cubic boron arsenide in F-43m by r²SCAN → computed smallest direct gap 3.437 eV [observed: smallest direct gap = 4.12 eV (zinc blende, 300 K, spectroscopic ellipsometry)]